- RuCu2Br6 (R-3, rhombohedral): HSE06 largest atomic spin magnetic moment 0.860 Bohr magnetons
- alpha-cristobalite SiO2: mBJ theoretical band gap E_g 9.0 eV [experiment: SiO2 (amorphous, fused silica): band gap 8.9 eV]
- Zn3AsCl2I (Pm): r2SCAN mass density 4.078 g cm⁻³, average nearest-neighbor distance ⟨d_NN⟩ 2.403 angstrom, lattice parameter a 6.774 angstrom, unit-cell edge length b 4.121 angstrom, c 6.862 angstrom, β angle of the conventional unit cell 94.71 deg
- davemaoite (CaSiO3) (Pm-3m, cubic): r2SCAN (remark: without LO-TO splitting) maximum zone-center phonon frequency (no LO-TO splitting) 739 1/cm
- SnHgAg2S4 (I-42m, tetragonal): PBEsol E_form -0.2 eV per atom
- HgCd2MgTe4 (P-42m, tetragonal), at a pressure of 2 GPa: MACE-MPA-0 (machine-learned potential) (remark: without LO-TO splitting) maximum zone-center phonon frequency (no LO-TO splitting) 238 1/cm
- GeSnO3 (R-3c, rhombohedral): HSE06 theoretical band gap E_g 3.3 eV
- AgCdLa4Mg6 (Fmm2, orthorhombic): HSEsol density of states within about 0.4 eV of the Fermi energy 0.656 states/eV per atom
- CuGa3P2S2 (P-4m2): MACE-MPA-0 (machine-learned potential) VRH shear modulus G 33.06 GPa, Hill Young's modulus E_H 86.23 GPa, elastic stiffness coefficient c11 134.2 GPa, elastic stiffness coefficient c12 33.88 GPa, elastic stiffness coefficient c13 58.28 GPa, elastic stiffness coefficient c33 93.38 GPa
- MgFeF6 (R-3), +2.4% biaxial strain in the (0001) plane, other dimensions held: OFR2 density of states within about 0.2 eV of the Fermi energy 0.573 states/eV per atom, spin polarization P close to the Fermi level 100 %, largest atomic spin magnetic moment 3.288 Bohr magnetons
- Ba2MgSeO6 (Fm-3m): PBEsol VRH shear modulus G 80.89 GPa, Hill Young's modulus E_H 200.9 GPa, elastic stiffness coefficient c11 203.9 GPa, elastic stiffness coefficient c12 92.63 GPa, elastic stiffness coefficient c44 103.9 GPa, isotropic Poisson ratio (VRH) 0.242
- CaSr3S4 (Cmmm, orthorhombic): r2SCAN static dielectric constant ε_0 11
- Cd2SSe (R3m, rhombohedral), -1.5% biaxial strain parallel to (0001): GLLB-SC theoretical band gap E_g 1.6 eV
- ZnCu3Y2 (R-3m, rhombohedral), cell parameters taken from Y2Ir3Zn: PBEsol density of states within about 0.2 eV of the Fermi energy 0.655 states/eV per atom, direction-averaged Drude plasma frequency 4.368 eV, in-plane Drude plasma frequency 4.065 eV, ω_p ∥ c 4.918 eV, ρ_0λ averaged over transport directions 12.32 10⁻¹⁶ Ω m², product of resistivity and electron mean free path in the ab plane 13.91 10⁻¹⁶ Ω m²
- FeVO3 (R3c, rhombohedral): PET-OMat-S (machine-learned potential) B_0 184 GPa
- CoB (Pnma, orthorhombic), +3% biaxial strain parallel to (010): LDA atomic volume 8 Å³ per atom [experiment: unstrained CoB (Pnma): volume 7.86 Å³/atom (diffraction)]
- PtZnAs (F-43m, cubic): HSE03+SOC B_0 130 GPa
- C15 Cr2Ta: HSE06 theoretical band gap E_g 0.0 eV
- Zr3PdAu5Al3 (Imm2): r2SCAN mass density 11.23 g cm⁻³, average nearest-neighbor distance ⟨d_NN⟩ 2.769 angstrom, lattice parameter a 4.624 angstrom, unit-cell edge length b 14.03 angstrom, c 6.594 angstrom, avg. distance from Au to its 8 NNs 2.853 angstrom
- AuK5O2Se (P4/mmm, tetragonal): HSE06 lowest ω_opt(Γ) (< 0 if imaginary) 58.66 1/cm
- Pt3TeSe5 (R3, rhombohedral): rev-vdW-DF2 density of states within about 0.2 eV of the Fermi energy 0.267 states/eV per atom
- chalcopyrite CuAlS2 (I-42d): HSE06 theoretical band gap E_g 3.2 eV [experiment: band gap 3.49 eV (300 K, optical)]
- SnTe2 (P-3m1, trigonal): LDA E_form -0.1 eV per atom
- Cs2LaAgI6 (P-3m1): HSE06 elastic stiffness coefficient c44 -1.87 GPa
- GaAlCu2Cl8 (C2, monoclinic): HSE06 avg. distance from Ga to its 4 NNs 2.196 angstrom, avg. distance from Al to its 4 NNs 2.153 angstrom
- TaAl2C3 (P-3m1, trigonal), +2% biaxial strain parallel to (10-10): BEEF-vdW (remark: without LO-TO splitting) maximum zone-center phonon frequency (no LO-TO splitting) 647 1/cm
- CuIrHf (Cmcm, orthorhombic), -1.5% biaxial strain parallel to (010): r²SCAN+rVV10 atomic volume 16 Å³ per atom
- PbSrC4N4S4 (C2, monoclinic): PBEsol atomic volume 18 Å³ per atom
- ZnCoSb (F-43m, cubic): HISS (remark: without LO-TO splitting) maximum zone-center phonon frequency (no LO-TO splitting) 238 1/cm
- Pb6S2Te3Se (Amm2): PET-MAD-S 1.6 (machine-learned potential) E_form -0.6 eV per atom
- TiMn2CdO6 (R3, rhombohedral): HSE06 magnetization M 0.8 μB per atom
- GaIn3SbAs3 (Amm2, orthorhombic): PBEsol (remark: without LO-TO splitting) maximum zone-center phonon frequency (no LO-TO splitting) 231 1/cm